C10H7Br3N2O (P-1): calculated and measured properties

Volume
- calculated, r2SCAN+rVV10: 12.24 Å³/atom
- expt.: 12.64 Å³/atom (93 K, diffraction)
- expt.: 12.64 Å³/atom (93 K, diffraction)